DFT results

At the r²SCAN+rVV10 level, ZrCl4 in Pca2_1 shows a volume of 27.1 Å³/atom. Experiment gives ZrCl4 (P2/c) a volume of 27.82 Å³/atom (diffraction).
At the r²SCAN+rVV10 level, CsCuHfSe3 in Cmcm shows a volume of 26.1 Å³/atom.
At the r²SCAN level, Sc4SbS3 in R-3m shows a volume of 19.4 Å³/atom.
According to r²SCAN+rVV10, Sr4AlTi2NbO12 in I4/mmm has a density of 5.34 g/cm³, an energy above competing phases of 3 meV/atom and a cohesive energy of 6.56 eV/atom.
According to r²SCAN+rVV10, Hf2ZrN4 in Cmcm has a volume of 11.9 Å³/atom.
According to the study of doping limits (r²SCAN, against HSE06's band edges), ZnGaAlO4 in Imma has a n-type doping limit below the conduction-band bottom of 0.24 eV and a p-type doping limit above the valence-band top of 2.04 eV.
According to r²SCAN, ScIn3O6 in Ia-3 has an electronic permittivity by r2SCAN of 4.24.
At the r²SCAN level, MgZr3Pd12 in P4/mmm shows a calculated band gap of 0.00 eV.
At the r²SCAN level, TaPd6Ag(113) surface in P4/mmm shows a surface energy of 1.72 J/m2.
At the r²SCAN level, Ti8C3N2 in C2/m shows a net moment of 0.00 μB/atom.
At the r²SCAN level, CdZn4Se4S in Imm2 shows a density of 5.17 g/cm³, an energy above competing phases of 13 meV/atom and a cohesive energy of 2.85 eV/atom.
According to r²SCAN, LiNb2CS2 in P3m1 (ISPIN = 1) has a density of 4.91 g/cm³, a cohesive energy of 5.82 eV/atom and a states at Fermi level of 0.223 per eV per atom.
At the r²SCAN level, the (-112) surface of Zr3SnO8 in P-1 shows an ionization energy of 6.79 eV.
According to r²SCAN, Lu6WO12 in R-3 has a depth of the self-trapped electron's level of 1.71 eV, an electron self-trapping energy of 0.81 eV and a depth of the level of an electron self-trapped on Lu of 0.00 eV.
At the r²SCAN level, Sc4GaS3 in I4/mmm shows a shear modulus of 63 GPa and a Young's modulus of 154 GPa.
According to r²SCAN, V2IrB2 in Pnnm has a bulk modulus of 297 GPa.